Within DFT (LDA), lanthanum tin selenide (La₅Sn₃Se) (No. 193) is found to have a density of 7.00 g/cm³, an energy above competing phases of -19 meV/atom and a states at Fermi level of 0.85 per eV per atom. indium (No. 63) was studied in r2SCAN+rVV10, where its energy of formation equals -0.01 eV per atom. Within DFT (r2SCAN), magnesium gallium fluoride (MgGaF₅) (No. 15) is found to have a net moment of 0.00 μB per atom. Lu₆Mg₅Ge₅O₂₄ (No. 122) was studied in DFT (r2SCAN), where its net moment equals 0.00 μB per atom. Within DFT (r2SCAN), intermetallic La₂Rh (No. 166) (remark: the magnetic order is undecided) is found to have a largest atomic moment of 0.04 μB, a magnetisation of 0.05 T and a size of the spin polarisation at Fermi level of 2 %. Within DFT (r2SCAN), KBa₃Sn₂TaO₁₀ (No. 107) is found to have a volume of 14.8 Å³ per atom. Within DFT (r2SCAN), intermetallic Nb₃Pd (No. 223) (element: Pd) is found to have a surface energy of the lowest termination of the easiest face of 1.80 J/m², a work function of the lowest termination of the easiest face of 4.44 eV and a share of Pd in the easiest face as seen from above of 80 %. Within r2SCAN+rVV10, rubidium magnesium chloride (Rb₂MgCl₄) (No. 139) is found to have an energy of formation of -2.31 eV per atom. barium hafnium nitride (BaHf₂N₃) (No. 164) was studied in DFT (PBEsol), where its energy of formation equals -1.58 eV per atom. rubidium lanthanum telluride (RbLa₂Te₃) (No. 164) was studied in DFT (r2SCAN), where its calculated band gap equals 0.00 eV. The (100) surface plane of spinel CuTi₂S₄ (slab: large) was studied in RPBE, where its adsorption energy of H by RPBE equals 0.37 eV. Within r2SCAN+rVV10, KCuHfTeSe₂ (No. 63) is found to have a net moment of 0.00 μB per atom. copper zirconate (No. 14) was studied in r2SCAN+U+rVV10, where its volume equals 10.9 Å³ per atom. Within DFT (r2SCAN), intermetallic Pt₆InGa₅ (No. 189) is found to have a density of 13.03 g/cm³, an energy above competing phases of 12 meV/atom, a cohesive energy of 4.91 eV/atom and a states at Fermi level of 0.23 per eV per atom. Within r2SCAN+rVV10, Pt3Te2 (R32) is found to have a net moment of 0.00 μB per atom. Within hybrid DFT (HSE06), Ca3V12SbO32 (Cm) is found to have a volume of 13.7 Å³ per atom. lanthanum nitride (La₂N₃) (No. 220) was studied in DFT (r2SCAN), where its density equals 7.06 g/cm³, its energy above competing phases equals 116 meV/atom and its cohesive energy equals 5.57 eV/atom. Within DFT (r2SCAN), intermetallic TiCuAg₂ (No. 129) is found to have a bulk modulus of 116 GPa. radium barium oxide (RaBa₃O₄) (No. 221) was studied in hybrid DFT (HSE06), where its calculated band gap equals 3.12 eV. sodium scandium ruthenium iodide (NaSc₆RuI₁₂) (No. 148) was studied in r2SCAN+rVV10, where its energy of formation equals -1.29 eV per atom. Within DFT (r2SCAN), magnesium technetium nitride (Mg₅Tc₂N₈) (No. 1) is found to have a net moment of 0.00 μB per atom. The (101) surface plane of PtSbAs (No. 62) was studied in DFT (LDA), where its surface energy equals 0.90 J/m². Zr₈TiNbZn₂Sb₄ (No. 5) was studied in r2SCAN+rVV10, where its volume equals 20.8 Å³ per atom. Within DFT (r2SCAN), PdCr2O6 (P42/mnm) is found to have a density of 5.79 g/cm³, an energy above competing phases of 25 meV/atom, a cohesive energy of 4.72 eV/atom and a states at Fermi level of 0.04 per eV per atom. Be2GeSiAs4 (Pc) was studied in r2SCAN+rVV10, where its energy of formation equals -0.26 eV per atom. Within DFT (r2SCAN), KC2PO4N4H6 (Fdd2) is found to have a shear modulus of 13 GPa and a Young's modulus of 33 GPa. wurtzite BeTe (P63mc) was studied in QSGW with the vertex, where its band gap by QSGW with the vertex equals 3.41 eV and its least direct gap by QSGW with the vertex equals 4.07 eV. In experiments on BeTe (zinc blende, F-43m), the smallest direct gap is 4.1 eV (300 K, optical reflection). In experiments on BeTe (zincblende, F-43m), the band gap is 2.7 eV. monoclinic InGaO₃ (No. 12) was studied in hybrid DFT (HSE06), where its calculated band gap equals 3.44 eV. Measurements on it find a band gap of 3.3 eV (β-Ga2O3 type, approximate). Within r2SCAN+rVV10, the (105) surface plane of Bi₄Cu₈O₄S₇ (No. 119) is found to have a surface energy of 0.76 J/m². LiSc₇Ta₄WC₉F₆ (No. 8) was studied in DFT (r2SCAN), where its density equals 7.18 g/cm³, its energy above competing phases equals 9 meV/atom, its cohesive energy equals 6.90 eV/atom and its states at Fermi level equals 0.07 per eV per atom. Within r2SCAN+rVV10, BaPbSnTeSe₂ (No. 156) is found to have a density of 6.40 g/cm³, an energy above competing phases of 64 meV/atom and a cohesive energy of 3.86 eV/atom. Within DFT (r2SCAN), the (210) surface plane of intermetallic Li₈Al (No. 139) is found to have a work function of 2.98 eV.